First-principles data

We ran SevenNet-0 (machine-learned potential) on the magnesium copper oxide Mg₅Cu₂O₇ (C2/m) and found that its atomic volume is 9.6 Å^3/atom.
We ran DFT (PBE) on Be4Se3S (P-43m) (-1% biaxial strain in the (111) plane) and found that its atomic volume is 16.4 Å^3/atom.
When CuGaAsBr (I2₁2₁2₁) is calculated with PET-MAD-S 1.6 (machine-learned potential), the atomic volume is 23.6 Å^3/atom.
When InGaB₂N₄ (I-4) (pressurized to 10 GPa) is calculated with PET-MAD-S 1.6 (machine-learned potential), the atomic volume is 8.6 Å^3/atom.
We ran rev-vdW-DF2 on CrZn3Tl2Se4 (P-4m2) and found that its atomic volume is 23.6 Å^3/atom.
We ran DFT (PBE) on MoIr2Si6 (P-3m1) (at 5 GPa) and found that its atomic volume is 15.3 Å^3/atom.
We ran PBE+D3(BJ) on NbNBr (P-3m1) and found that its atomic volume is 17.3 Å^3/atom.
When Cd3HgS4 (P3m1) is calculated with DFT (PBEsol), the atomic volume is 25.0 Å^3/atom.
When WPt6Al6 (Cm) (-2% biaxial strain in the (001) plane) is calculated with PET-OMat-S (machine-learned potential), the atomic volume is 16.0 Å^3/atom.
When GeSi₈C₃ (Cm) (+2% [001] uniaxial strain) is calculated with rev-vdW-DF2, the atomic volume is 16.4 Å^3/atom.
When ZrTiO₄ (zirconium titanate) (Pmn2₁) is calculated with PET-OMat-S+D3(BJ) (machine-learned potential), the atomic volume is 19.1 Å^3/atom.
We ran PET-MAD-S 1.6 (machine-learned potential) on Mg3Al2N4 (C2/c) (-1.5% biaxial strain in the (010) plane) and found that its atomic volume is 10.7 Å^3/atom.
When NaBaZrBiO₆ (P4/nmm) is calculated with DFT (PBE), the atomic volume is 14.9 Å^3/atom.
In the lab, unstrained KBe2BO3F2 (R-3c) shows a volume of 11.75 Å³/atom (291 K, diffraction). We ran DFT (PBEsol) on KBe₂BO₃F₂ (R-3c) (+2.4% [0001] uniaxial strain) and found that its atomic volume is 12.1 Å^3/atom.
We ran RPBE+D3 on the calcium lead selenide Ca₃PbSe (Pm-3m) (pressurized to 1 GPa) and found that its atomic volume is 32.8 Å^3/atom.
When Be₂GaN₂Cl (P-6m2) is calculated with PET-OMAD-S+D3(BJ) (machine-learned potential), the atomic volume is 9.6 Å^3/atom.
In experiments on Si (Fd-3m), the volume is 20.02 Å³/atom (298 K, diffraction). When R8 Si (R-3) is calculated with EDIP (force field) (remark: doubtful: it relaxed to a cell whose proportions differ from the given one's by over 8%), the atomic volume is 18.5 Å^3/atom.
When CsGeClI₂ (Pmm2) is calculated with DFT (PBEsol), the atomic volume is 37.6 Å^3/atom.
When CuSeS (Pca21) (+1% biaxial strain in the (001) plane) is calculated with WC, the atomic volume is 17.3 Å^3/atom.
We ran DFT (PBEsol) on GeSb₂Te₄ (GST124) (R-3m) and found that its atomic volume is 28.9 Å^3/atom.
When unstrained MgTe (P63mc) is measured, the volume is 33.00 Å³/atom (diffraction). When MgTe (Fm-3m) (+1.5% biaxial strain in the (001) plane) is calculated with DFT (PBEsol), the atomic volume is 26.3 Å^3/atom.
We ran PET-OMAD-S (machine-learned potential) on the hafnium tantalum titanium silicide HfTaTi₂Si₄ (Pmmm) and found that its atomic volume is 15.3 Å^3/atom.
We ran DFT (PBEsol) on the cobalt platinum nickel silicide CoPt₂NiSi₄ (Pm) ((010) plane strained biaxially by -2%) and found that its atomic volume is 13.0 Å^3/atom.
Experimentally, SiC (R3m) has a volume of 10.36 Å³/atom (diffraction). We ran DFT (PBE) on rock salt silicon carbide and found that its atomic volume is 8.4 Å^3/atom.
We ran vdW-DF-cx on Mo4S3Te5 (Pm) and found that its atomic volume is 23.7 Å^3/atom.
When TaNb₃As₂Sb₂ (Pmm2) is calculated with DFT (PBE), the atomic volume is 19.9 Å^3/atom.
We ran DFT (PBEsol) on Sr2PdAu3Ge4 (C222) and found that its atomic volume is 20.6 Å^3/atom.
We ran DFT (r2SCAN) on the yttrium germanide YGe₃ (Cmcm) ((001) plane strained biaxially by -3%) and found that its atomic volume is 19.9 Å^3/atom.
When Al₄PSbAs₂ (I-4) ((110) plane strained biaxially by +2.4%) is calculated with DFT (PBEsol), the atomic volume is 24.5 Å^3/atom.
In experiments on RbTaO3 (C2/m), the volume is 16.53 Å³/atom (diffraction). When cubic perovskite rubidium tantalate is calculated with DFT-LDA, the atomic volume is 12.7 Å^3/atom.
We ran DFT (PBE) on TiTa2Nb2Ru5 (P4/mmm) (+1.5% biaxial strain in the (001) plane) and found that its atomic volume is 15.9 Å^3/atom.
We ran DFT (PBEsol) on CdHgSeTe (P3m1) and found that its atomic volume is 31.6 Å^3/atom.